DFT results

Lu$_{5}$As$_{2}$O$_{10}$Cl (space group No. 12)
functional: r2SCAN meta-GGA
volume: 13.7 Å³/atom

NaPuBe2H8 (space group P-3)
functional: r2SCAN meta-GGA
plasma frequency: 0.28 eV
rms Fermi velocity: 1.28 ×10⁵ m/s
lowest plasma frequency: 0.10 eV
highest plasma frequency: 0.34 eV
resistivity times mean free path along best axis: 775 ×10⁻¹⁶ Ω m²
spin polarisation of current: 100 %

Tl-2201 (Tl$_{2}$Ba$_{2}$CuO$_{6}$) (space group No. 139)
functional: r2SCAN meta-GGA
volume: 16.0 Å³/atom
expt.: Tl2Ba2CuO6 (Cmce): volume = 15.87 Å³/atom (diffraction)

ordered TlBr$_{0.4}$Cl$_{0.6}$ (space group No. 12)
functional: r2SCAN+rVV10
formation energy: -1.06 eV/atom

Ti-Nb-In compound Ti$_{4}$Nb$_{5}$In$_{2}$ (space group No. 12)
functional: r2SCAN meta-GGA
elastic constant (C44): 63.2 GPa
elastic constant (C55): 55.9 GPa
elastic constant (C66): 62.6 GPa
elastic constant (C15): 7.7 GPa
elastic constant (C25): 2.9 GPa
elastic constant (C35): -16.8 GPa

V6GaSn (space group Amm2)
functional: r2SCAN meta-GGA
net magnetic moment: 0.00 μB/atom

rubidium hexafluorogermanate (Rb$_{2}$GeF$_{6}$) (space group No. 186)
functional: r2SCAN shifted to the HSE06 gap
onset of direct absorption at 1 per μm: 9.19 eV
calculated onset above band gap: 0.46 eV
onset of direct absorption at 10 per μm: 9.54 eV
direct absorption at 589 nm: 0.00 per μm
efficiency of an ideal solar cell 0.5 μm thick by direct absorption: 0.0 %

strontium copper aluminum silicide (SrCu$_{2}$AlSi) (space group No. 44)
functional: r2SCAN meta-GGA
quadrupole coupling size (Al): 3.87 MHz
highest NQR line (Al): 1.13 MHz
field gradient Vzz (Si): 1.41 ×10²¹ V/m²
field gradient's asymmetry (Si): 0.27

Li$_{8}$Sb$_{2}$Te (space group No. 71)
functional: r2SCAN meta-GGA
distance to the next valence band: 0.07 eV

Zr-Cu-Zn compound Zr$_{3}$Cu$_{4}$Zn$_{2}$ (space group No. 164)
functional: r2SCAN meta-GGA
mean Bader basin volume (Zr): 14.9 Å³
mean Bader basin volume (Cu): 16.3 Å³
mean Bader basin volume (Zn): 15.8 Å³

C9H7FN2O (space group P212121)
functional: r2SCAN+SOC
valence spin splitting: 0.00 meV
conduction spin splitting: 0.00 meV

titanium antimonide (Ti$_{4}$Sb$_{3}$) (space group No. 220)
functional: r2SCAN meta-GGA
quadrupole coupling size (Sb): 25.6 MHz
highest NQR line (Sb): 7.68 MHz

Ac$_{2}$AsH$_{2}$Cl (space group No. 164)
functional: r2SCAN shifted to the HSE06 gap
refractive index at long wavelengths: 2.61
electronic permittivity: 6.81
refractive index at 589 nm: 2.91
birefringence at long wavelengths: 0.078
birefringence at 589 nm: 0.105
onset of direct absorption at 1 per μm: 2.34 eV

CdTeBr$_{6}$ (space group No. 12)
functional: r2SCAN+rVV10 shifted to the HSE06 gap
refractive index at 589 nm (along b): 2.64
refractive index at 589 nm (at 54° from c): 2.72
refractive index at 589 nm (at 35° from a): 3.03

sodium aluminum molybdate (NaAlMo$_{2}$O$_{8}$) (space group No. 15)
functional: r2SCAN meta-GGA
elastic constant (C46): -7.5 GPa

inverse Heusler CoMn$_{2}$Si (space group No. 216)
functional: r2SCAN meta-GGA
net magnetic moment: 0.75 μB/atom

gadolinium ytterbium vanadium oxide (GdYb$_{2}$VO$_{6}$) (space group No. 12)
functional: r2SCAN+U
sizes of spin moments (with spin-orbit coupling, Gd): 6.78 μB
sizes of spin moments (with spin-orbit coupling, Yb): 0.43 μB
sizes of spin moments (with spin-orbit coupling, V): 0.91 μB
net spin moment (with spin-orbit coupling): 7.20 μB per formula unit

strontium gallium germanide (Sr$_{2}$Ga$_{5}$Ge) (space group No. 63)
functional: r2SCAN meta-GGA
mean Bader charge (Sr): 1.36 e
mean Bader charge (Ga): -0.33 e
mean Bader charge (Ge): -1.07 e

barium strontium molybdenum oxide (Ba$_{2}$SrMoO$_{6}$) (space group No. 12)
functional: r2SCAN meta-GGA
quadrupole coupling size (Sr): 20.5 MHz
highest NQR line (Sr): 3.34 MHz
field gradient Vzz (Mo): 0.82 ×10²¹ V/m²
field gradient's asymmetry (Mo): 0.78
quadrupole coupling size (Mo): 0.434 MHz
highest NQR line (Mo): 0.119 MHz

Ti-Co compound Ti$_{2}$Co$_{3}$ (space group No. 139)
functional: r2SCAN meta-GGA
magnetisation: 0.57 T
spin polarisation at Fermi level: 9 %

Nb7Zn6 (space group R-3m)
functional: r2SCAN meta-GGA
states at the Fermi level per eV per atom of its element (Nb 4d): 0.62
states at the Fermi level per eV per atom of its element (Zn 3d): 0.014

Ba-Rh-Pd-In compound Ba$_{6}$RhPdIn (space group No. 149)
functional: r2SCAN meta-GGA
unscreened plasma energy of free electrons: 1.47 eV
lowest plasmon: 8.17 eV
plasmonic quality −ε1/ε2 at 633 nm: 0.28
sunlight absorbed by an opaque piece: 52 %
daylight through a 10 nm film: 47 %
width of hyperbolic range: 0.00 eV

Au$_{2}$GeSb (space group No. 59)
functional: r2SCAN meta-GGA
quadrupole coupling size (Sb): 45.7 MHz
highest NQR line (Sb): 13.3 MHz

SrGe$_{2}$VO$_{7}$ (space group No. 5)
functional: r2SCAN+U
magnetisation: 0.084 T

lithium bismuth tin selenide (LiBiSn$_{2}$Se$_{4}$) (space group No. 10)
functional: r2SCAN+rVV10
reflectance (450 nm): 51 %
reflectance (550 nm): 54 %
reflectance (633 nm): 59 %
reflectance (650 nm): 59 %

tantalum tungsten selenide (TaWSe$_{4}$) (space group No. 6)
functional: r2SCAN+rVV10
elastic constant (C11): 189 GPa
elastic constant (C12): 41.7 GPa
elastic constant (C13): 10.6 GPa
elastic constant (C22): 189 GPa
elastic constant (C23): 10.4 GPa
elastic constant (C33): 49.4 GPa

manganese niobium vanadium oxide (Mn$_{2}$Nb$_{3}$VO$_{12}$) (space group No. 7)
functional: r2SCAN+U
mean Bader charge (Mn): 1.64 e
mean Bader charge (Nb): 2.84 e
mean Bader charge (V): 2.35 e
mean Bader charge (O): -1.18 e

BaGeSe$_{3}$ (space group No. 12)
functional: r2SCAN+rVV10
formation energy: -1.18 eV/atom

lanthanum rhodium phosphide (LaRhP) (space group No. 109)
functional: r2SCAN meta-GGA
remark: metallic, and in good metals electrons carry most of the heat
electronic thermal conductivity by Wiedemann Franz at 300 K: 10 W/(m K)
bulk over shear modulus: 3.13
longitudinal sound speed: 4.91 km/s
transverse sound speed: 2.32 km/s
mean sound speed: 2.61 km/s
Debye temperature: 284 K
minimum lattice thermal conductivity: 0.71 W/(m K)

Sr-Fe-Rh compound Sr$_{2}$FeRh$_{2}$ (space group No. 15)
functional: r2SCAN meta-GGA
largest spin moment within a sphere: 3.30 μB

GdClF$_{2}$ (space group No. 63)
functional: r2SCAN meta-GGA
mean spins with what they induce (Gd): 7 μB

Am5CmN6 (space group C2/m)
functional: r2SCAN meta-GGA
electrons per atom (filled shells, Am 6d): 1.4
band centre from the Fermi level (filled shells, Am 6d): -2.65 eV
electrons per atom (filled shells, Am 5f): 6.3
band centre from the Fermi level (filled shells, Am 5f): -0.73 eV
electrons per atom (filled shells, Cm 6d): 1.5
band centre from the Fermi level (filled shells, Cm 6d): -2.59 eV